First-principles data

NaAlMo2O8 (P2) by HSE06@PBE => computed min. direct gap 4.204 eV; vs experiment: NaAlMo2O8 (monoclinic, C2/c): optical gap 4.5 eV (ceramic, diffuse reflectance)
Bi4BrCl3O4 (Amm2, no. 38), +3% biaxial strain parallel to (001), zero out-of-plane strain by vdW-DF2 (remark: doubtful) => m_h* (harmonic average over directions) 1.869 m₀
cubic double perovskite Ba2CaO6Os, external pressure of 3 GPa by DFT (PBEsol) => volume per atom 14.0 Å³/atom; vs experiment: Ba2CaO6Os (Fm-3m) at ambient pressure: volume 14.60 Å³/atom (diffraction)
AgBiCuSn (P3m1, no. 156) by PET-OMat-S (machine-learned potential) (remark: without LO-TO splitting) => highest Γ-point phonon frequency 173 cm-1
rock salt scandium monosulphide by DFT (PBEsol) => mass per unit volume 3.738 g/cm^3, mean distance to the closest neighbouring atom 2.577 Å, unit-cell parameter a 5.153 Å, average distance from the S site to its 6 nearest neighbors 2.577 Å; vs experiment: density 3.66 g/cm³ (NaCl type, 298 K), a = 5.192 Å (NaCl type)
WZ indium monophosphide, +2% biaxial strain parallel to (0001), zero out-of-plane strain by PBE+D3(BJ) => lowest zone-center optical phonon frequency (negative if imaginary) 51.78 cm-1
MgO4Zn3 (P3m1, no. 156), [0001] axis strained uniaxially by +4.5% by rigid-ion Morse (force field) => E(ε) − E(0) 7.645 meV/atom, uniaxial normal stress (compression negative) 5.182 GPa
LiNaTe (P4/nmm, no. 129) by DFT (PBEsol) => m_h* (harmonic average over directions) 0.461 m₀
C4Ge4PbSi7 (P3m1, no. 156) by SevenNet-l3i5 (machine-learned potential) => bulk modulus B_0 79 GPa
CdSc2SnO6 (P-3m1) by MACE-MPA-0+D3(BJ) (machine-learned potential) => bulk modulus B_0 91 GPa
Ru4Si3Sn (R3, no. 146) by r2SCAN meta-GGA => ΔH_f -0.41 eV atom⁻¹
Cu3In4Ni5 (P3m1, no. 156), ε = +2% along [0001], all other strain components zero by DFT (PBEsol) => electronic density of states near the Fermi level (within about 0.4 eV) 0.560 states/eV per atom, E(ε) − E(0) 3.781 meV/atom, uniaxial normal stress (compression negative) 4.356 GPa
GeSi6 (R3m, no. 160), shear strain of +3% between the [11-20] and [1-100] directions by DFT (PBE) => E(ε) − E(0) 3.769 meV/atom, shear stress 1.930 GPa
O3SnW, nanosheet by DFT (PBEsol) => electron work function 3.76 eV
ZrP (Fm-3m), at 7.5 GPa by LAK => electronic density of states near the Fermi level (within about 0.2 eV) 0.427 states/eV per atom, average band velocity magnitude at E_F 8.519 10⁵ m/s
Mg2ZnO3 (P-3m1), +1.2% biaxial strain in the (0001) plane by r2SCAN meta-GGA => E(ε) − E(0) 3.317 meV/atom, average in-plane stress (tensile positive) 4.563 GPa
Ni6PdPtSi8 (Pm, no. 6) by MACE-MPA-0 (machine-learned potential) => bulk modulus B_0 161 GPa
Cu3MgPdV3 (P4mm, no. 99) by PET-MAD-S 1.6 (machine-learned potential) => G_VRH 47.40 GPa, polycrystalline Young's modulus (Hill) 126.4 GPa, elastic constant C11 162.2 GPa, elastic constant C12 112.0 GPa, elastic constant C13 111.5 GPa, elastic constant C33 145.7 GPa
Al5CuMoTa (P4/mmm, no. 123), -3% biaxial strain parallel to (001), zero out-of-plane strain by SevenNet-0 (machine-learned potential) => E(ε) − E(0) 29.19 meV/atom, average in-plane stress (tensile positive) -11.21 GPa
zinc silicon nitride (P3m1, no. 156) by DFT (PBEsol) => computed min. direct gap 0.738 eV
HfSSe (P2_1/m, no. 11) by PBE+D3(BJ) => minimum distance from Hf to its nearest neighbors 2.530 Å, distance from Hf to its farthest first-shell neighbor 2.674 Å
AlCu (P-6m2, no. 187) by r2SCAN meta-GGA (remark: without LO-TO splitting) => highest Γ-point phonon frequency 320 cm-1
CdO2Zn (P-4m2, no. 115) by DFT (PBEsol) (remark: doubtful: it includes the strain energy of another functional's geometry) => ΔH_f -1.19 eV atom⁻¹
CoHf3NiSi3 (Amm2, no. 38), +1.6% biaxial strain parallel to (001), zero out-of-plane strain by DFT (PBE) => computed band gap 0.00 eV